CdSbO2F (space group #11), (100) biaxial strain, ε_∥ = +1%, ε_⊥ = 0
functional: RS-DDH
computed electronic band gap: 3.90 eV

La2EuCaMg2 (space group I4/mmm)
functional: r²SCAN
lowest zone-center optical phonon frequency (negative if imaginary): 45.25 cm-1

SrAu2ZnSn (space group I-4m2)
functional: r²SCAN
unit-cell edge length a: 4.471 Å
c: 11.63 Å
density: 9.507 g cm⁻³
average nearest-neighbor distance: 2.858 Å

NbP2 (space group #12)
functional: PET-OMAD-S (machine-learned potential)
remark: without LO-TO splitting
maximum zone-center phonon frequency (no LO-TO splitting): 397 cm-1

Rb2MgCl4 (space group I4/mmm)
functional: HSE06+BSE
electron–hole binding energy of the lowest direct excitonic state: 0.896 eV
first bright exciton energy E_X: 5.562 eV
real part of the complex refractive index at 589 nm with excitonic effects: 1.751

MoCu3 (space group Pmmm)
functional: r2SCAN+rVV10
computed electronic band gap: 0.00 eV

AlLuMgO4 (space group #74)
functional: GGA-PBEsol
remark: doubtful
directionally averaged hole effective mass (harmonic mean): 1.773 m_e

Cd3MgS4 (space group #215), (001) biaxial strain, ε_∥ = -2.4%, ε_⊥ = 0
functional: PET-OMat-S (machine-learned potential)
remark: without LO-TO splitting
maximum zone-center phonon frequency (no LO-TO splitting): 348 cm-1

B1 BeO
functional: evGW0@PBEsol
computed electronic band gap: 11.16 eV
expt.: BeO (adamantine): band gap 10.5 eV (300 K)

Co4N (space group Pm-3m), +1.6% biaxial strain in the (001) plane
functional: r²SCAN
N(E) within ~0.2 eV of E_F: 0.956 states/eV per atom
degree of spin polarisation around E_F: -79.68 %
maximum local spin moment: 2.109 Bohr magnetons
E_strain: 7.125 meV per atom
average in-plane stress (tensile positive): 6.885 GPa
expt.: Co4N (Pm-3m): ordered moment 1.48 μB (film, for Co, 300 K, XMCD)

CdZn3Be2SeS3Te2 (space group #1)
functional: HSE
directionally averaged hole effective mass (harmonic mean): 0.490 m_e
Voigt–Reuss–Hill shear modulus: 31.51 GPa
Hill Young's modulus E_H: 80.97 GPa
maximum zone-centre phonon frequency ω_max of the modelled cell: 524.3 cm-1
ΔH_mix relative to Be2Zn3CdSe4Te2 (P1) and Be2Zn3CdS4Te2 (P1): 10.15 meV per atom
VRH Poisson's ratio: 0.285

InTiHf3 (space group #44)
functional: GGA-PBEsol
ΔH_f: -0.08 eV atom⁻¹